* NbPdCu4 (F-43m): r2SCAN+SOC heat of formation -0.10 eV atom⁻¹
* ScAlN2 (R-3m), -1.6% uniaxial strain along [11-20]: HSE06 theoretical E_gap 1.87 eV
* PtNi (R-3m), +1% biaxial strain parallel to (11-20): r²SCAN (remark: without LO-TO splitting) highest optical phonon frequency at Γ 220 cm⁻¹
* Na3MoO3F3 (R3), ε_biax = -4.5% in the (0001) plane, all other strains zero: PET-OMat-S (machine-learned potential) E(ε) − E(0) 22.41 meV atom⁻¹, ⟨σ∥⟩ (tension positive) -6.411 GPa
* FeB (Cmcm): AM05 DOS within ~0.2 eV of EF 0.807 states/eV per atom, average band velocity magnitude at EF 2.447 10⁵ m/s, spin polarisation in the vicinity of the Fermi level -56.87 %, maximum local spin moment 1.127 Bohr magnetons; vs lab value: FeB (Pnma): ordered moment 1.1 μB (for Fe, 4 K, magnetisation)
* Si2C3 (C2/m): r²SCAN atomic volume 10.0 A^3/atom
* LaZr3Al8 (P3m1): r2SCAN+D3(BJ) atomic volume 18.5 A^3/atom
* RbNaCdF6 (P312), +3% shear deformation between [11-20] and [0001]: HSEsol (remark: doubtful: the cells may differ in a second way, such as a distortion that only some of them made, so their differences needn't come from the stated change) E(ε) − E(0) -17.76 meV atom⁻¹, shear stress 0.156 GPa